Simulation summary

DFT-r2SCAN gives NaLi3(SO4)2 (space group P-3, no. 147) a mass per unit volume of 2.68 g/cm^3, a formation energy with respect to competing phases of 30 meV per atom and an E_coh of 4.46 eV atom⁻¹.

DFT-r2SCAN gives Rb2W4O13 (space group P21/c) a heat of formation of -2.38 eV atom⁻¹.

DFT-r2SCAN gives KNa2GaO3 (space group Pnma, no. 62) a heat of formation of -1.82 eV atom⁻¹.

rev-vdW-DF2 gives TlCdBrF2 (space group P4mm, no. 99) a heat of formation of -1.66 eV atom⁻¹.

r2SCAN+rVV10 gives fcc scandium (no spin) a volume per atom of 24.9 A^3/atom. Experimentally, Sc (Fm-3m) has a volume of 23.41 Å³/atom (diffraction).

DFT-HSE06 predicts that K2BrClF2 (space group C2/m) has a calculated E_gap of 4.22 eV.

DFT-HSE06 gives RbTlCl2 (space group P4/mmm, no. 123) a calculated E_gap of 2.99 eV.

a calculation of masses (PBEsol's bands fitted to HSE06's, without spin-orbit coupling) predicts that K3Cu3P2 (space group R-3m) has a conduction-band DOS effective mass from HSE06 of 1.08 m0, a minimum eigenvalue of the electron effective mass tensor at the HSE06 level of 0.38 m0, a min[E_CB2(k) − E_CB1(k)] for k near the CBM (HSE06) of 0.62 eV and an assured DOS mass md* for electrons from HSE06 of 1.08 m0.

DFT-PBE predicts that YPt2Ga2 (space group I4/mmm, no. 139) has a mass per unit volume of 10.81 g/cm^3, a formation energy with respect to competing phases of 14 meV per atom, an E_coh of 5.01 eV atom⁻¹ and a total density of states (TDOS) at EF of 0.54 per eV per atom.

r2SCAN+D4 gives CdIBr (space group P3m1) a total magnetic moment per atom of 0.00 μB per atom.

a calculation of effective masses (r2SCAN on HSE06+D3's structure, without spin-orbit coupling) gives Lu2CBr2 (space group R-3m, no. 166) a ⟨mh*⟩ of 1.49 m0, a DOS effective mass of electrons mde of 2.19 m0, a lowest eigenvalue of the electron effective-mass tensor at the r2SCAN level of 0.34 m0, a largest principal value of the conduction-band effective mass tensor of 11.19 m0, an energy separation to the next conduction band at the CBM of 3.61 eV and a m*_DOS,h of 2.88 m0.

DFT-PBEsol predicts that Ge4Ir6As4S9 (space group Cmc21, no. 36) has a heat of formation of -0.57 eV atom⁻¹.

PBEsol, Reuss's bound at 300 K gives ErGa3 (space group Pm-3m, no. 221) a bulk modulus in the Reuss approximation at 300 K calculated with the PBEsol functional of 73 GPa.

r2SCAN, quasi-harmonic to first order predicts that LiPd2Ga3 (space group P-3m1, no. 164) has a r2SCAN-calculated average linear thermal expansivity at T = 300 K of 20.1 ppm/K, a r2SCAN-calculated mean Grüneisen constant at 300 K of 2.42 and a thermal pressure coefficient αK_T at 300 K calculated with r²SCAN of 6.53 MPa/K.

DFT-HSE06 predicts that lithium azide (space group C2/m, no. 12) has a calculated E_gap of 5.04 eV.

r2SCAN+rVV10 gives LiSrBiTe (space group I4/mmm, no. 139) a heat of formation of -1.20 eV atom⁻¹.